First-principles data

Task: estimate the MACE-MPA-0 (machine-learned potential) result for neutral Ni$_\text{Co}$ in HfCoNiSi$_{2}$ (space group I-4m2, tetragonal) (25-atom cell, from the pure elements).
Answer: defect formation energy -0.11 eV

Q: What does DFT (PBEsol) give for ordered In$_{0.5}$Al$_{1.5}$O$_{3}$ (space group Cm, monoclinic)?
A: The directional harmonic mean hole mass ⟨1/m$_{h}$*⟩⁻¹ is 2.829 m_0.

Task: estimate the DFT (PBE) result for Cd2TeSe (space group P-4m2).
Answer: crystal density 5.489 g/cm³, mean NN distance 2.738 angstrom, average nearest-neighbor distance around Te (CN = 4) 2.829 angstrom and average nearest-neighbor distance around Se (CN = 4) 2.708 angstrom

Q: What does DFT (PBE) give for HFeSe$_{2}$ (100) (space group Pnma, orthorhombic) (6.0 Å film) (remark: doubtful)?
A: The density of states within about 0.2 eV of the Fermi energy is 0.848 states/eV per atom.

Task: estimate the DFT (PBEsol) result for a neutral Li interstitial in β-Si3N4 (space group P63/m) (42-atom cell, N-rich).
Answer: defect formation energy 2.03 eV

Task: estimate the PBE+rVV10L result for Ca2HfRuO6 (space group I4/m).
Answer: density of states within about 0.4 eV of the Fermi energy 0.291 states/eV per atom, spin polarization near E$_{F}$ -77.78 % and maximum site-projected spin moment 1.404 μ_B

Q: What does PBE+D4 give for a two-dimensional crystal of Sb$_{2}$SeTe$_{2}$ (space group R3m, rhombohedral) (1 layer)?
A: The cleavage energy E$_{cl}$ is 0.55 J/m2.

Q: What does r2SCAN+rVV10 give for a two-dimensional crystal of GeBi$_{2}$Te$_{4}$ (space group R3m, rhombohedral) (2 layers) (remark: doubtful)?
A: The VBM depth below vacuum is 4.26 eV.

Q: What does HSE06@PBE give for a (11-20) slab of LiAlS$_{2}$ (lithium aluminum disulfide) (space group R3m, rhombohedral) (9.5 Å film)?
A: The calculated minimum direct energy gap is 3.404 eV.

Task: estimate the PBE+D3(BJ) result for a two-dimensional crystal of ZrSnSe$_{2}$S$_{2}$ (space group P2/m, monoclinic) (3 layers).
Answer: density of states within about 0.2 eV of the Fermi energy 0.181 states/eV per atom

Q: What does vdW-DF-cx give for In$_\text{Sn}$ in ScSnSe$_{2}$I (space group I-4m2, tetragonal) (1 in 5) (remark: doubtful: it includes the strain energy of another functional's geometry)?
A: The substitution energy E$_{sub}$ is 0.04 eV.

Task: estimate the optB88-vdW result for neutral F$_\text{i}$ in LiLa$_{4}$CuO$_{8}$ (space group Cmmm, orthorhombic) (28-atom cell, from the pure elements) (remark: doubtful: it includes the strain energy of another functional's geometry).
Answer: defect formation energy -1.24 eV

Q: What does PBE+D3 give for antifluorite rubidium selenide (110) (space group Fm-3m, cubic) (11.5 Å film) (remark: doubtful: it includes the strain energy of another functional's geometry)?
A: The surface energy per unit area is 0.31 J/m2.

Q: What does DFT (PBEsol) give for N replacing O (site 3 of 8) in LaScTa2O8 (lanthanum scandium tantalum oxide) (space group No. 1) (1-in-16 replacement)?
A: The substitution energy E$_{sub}$ is 5.15 eV.

Q: What does revPBE give for L12 MnPt$_{3}$ (111) (space group Pm-3m, cubic) (6.7 Å film)?
A: The density of states within about 0.2 eV of the Fermi energy is 1.065 states/eV per atom, the spin polarization near E$_{F}$ is -2.84 % and the maximum site-projected spin moment is 4.010 μ_B.

Task: estimate the DFT (PBE) result for the (001) surface of Ti3CN2 (space group Immm) (9.0 Å film).
Answer: density of states within about 0.2 eV of the Fermi energy 0.481 states/eV per atom

Q: What does DFT (PBEsol) give for MnFe2Co (space group P4mm) (remark: without LO-TO splitting)?
A: The highest phonon wavenumber at q = 0 (without LO–TO splitting) is 307 cm⁻¹.

Task: estimate the r2SCAN+SOC result for the (11-20) surface of SnCdSeTe (space group R3m) (6.5 Å film).
Answer: VBM depth below vacuum 5.07 eV

Task: estimate the DFT (PBEsol) result for ordered Ta$_{0.5}$Nb$_{0.5}$Al$_{3}$ (010) (space group C2/m, monoclinic) (5.7 Å film).
Answer: surface energy per unit area 2.20 J/m2

Q: What does HSE03 give for Mg$_{2}$Zn$_{2}$SSe$_{3}$ (space group P3m1, trigonal)?
A: The calculated maximum bandgap in the neighbourhood of the Fermi energy is 2.748 eV and the calculated energy gap between occupied and unoccupied states is 2.748 eV.

Task: estimate the PBE0@PBE result for Ga$_{2}$AlP$_{2}$As (11-20) (space group P3m1, trigonal) (7.8 Å film).
Answer: CBM depth below vacuum 3.64 eV

Q: What does DFT-LDA give for a two-dimensional crystal of ordered GeS$_{0.5}$Se$_{0.5}$ (space group P2$_{1}$/m, monoclinic) (4 layers)?
A: The calculated E$_{g}$ is 1.02 eV.
Experimentally, bulk GeS0.5Se0.5 (alloy, Pnma) has a band gap of 1.28 eV (optical absorption).

Q: What does PET-OMat-S+D3(BJ) (machine-learned potential) give for the (11-20) surface of In3Ga2As3Sb2 (space group R3m) (6.6 Å film)?
A: The surface energy per unit area is 0.62 J/m2.

Task: estimate the PET-OMat-S (machine-learned potential) result for Si$_{5}$C$_{3}$SnGe (space group Cm, monoclinic).
Answer: B$_{0}$ 87 GPa